Calculated properties

DFT-r2SCAN gives KTlBr2 (space group P4/mmm) a ΔEf of -1.48 eV per atom.
r2SCAN+rVV10 gives Cs3W2I9 (space group R3m) a ΔEf of -0.81 eV per atom.
DFT-r2SCAN predicts that LiAlSi2O6 (space group C2) has a calculated band gap of 5.73 eV.
DFT-r2SCAN gives V2BeP (space group P21/m) a bulk modulus B of 201 GPa.
r2SCAN+rVV10 predicts that KMnP (space group P4/nmm) has a bulk modulus B of 35 GPa.
DFT-HSE06 gives CsCu3Se2 (space group C2) a total magnetic moment per atom of 0.00 Bohr magnetons per atom.
DFT-r2SCAN predicts that V2(BO3)(CO3) (space group P2/c) has a maximum local moment m_max of 2.10 Bohr magnetons, a magnetization of 0.00 T and an energy of the lowest non-ferromagnetic order relative to the ferromagnetic state of -2 meV per magnetic atom.
r2SCAN+rVV10 gives NaFeSe2 (space group I-42d) a total magnetic moment per atom of 0.00 Bohr magnetons per atom.
DFT-HSE06 predicts that CsGaI4 (space group I-4) has a calculated band gap of 3.62 eV.
DFT-PBE gives Re3S2I2Br3 (space group I4) a ΔEf of -0.45 eV per atom.
Experimentally, NiFeAlO4 (spinel, Fd-3m) has a density of 5 g/cm³ (X-ray). r2SCAN+U predicts that NiFeAlO4 (space group P4122) has a ρ of 4.91 g/cm³ and an E_compound − E_competing phases of 43 meV/atom.
When CuAlTe2 (I-42d) is measured, the band gap is 2.06 eV (approximate). HSEsol gives chalcopyrite CuAlTe2 a calculated band gap of 2.24 eV.
r2SCAN+U+rVV10 gives MnWBr5 (space group C2/m) an average volume per atom of 30.1 A^3/atom.
r2SCAN+rVV10 gives RbCuHgS2 (space group Cccm) a total magnetic moment per atom of 0.00 Bohr magnetons per atom.
When MnB (Pnma) is measured, the formation enthalpy is -75.3 kJ/mol, or -0.39 eV/atom (298 K). DFT-PBE predicts that MnB (space group I41/amd) has a ΔEf of -0.47 eV per atom.
Experimentally, Ba2LaBiO6 (C2/m) has a band gap of 1.6 eV (optical absorption). DFT-HSE06 predicts that Ba2LaBiO6 (space group I4/m) has a calculated band gap of 3.54 eV.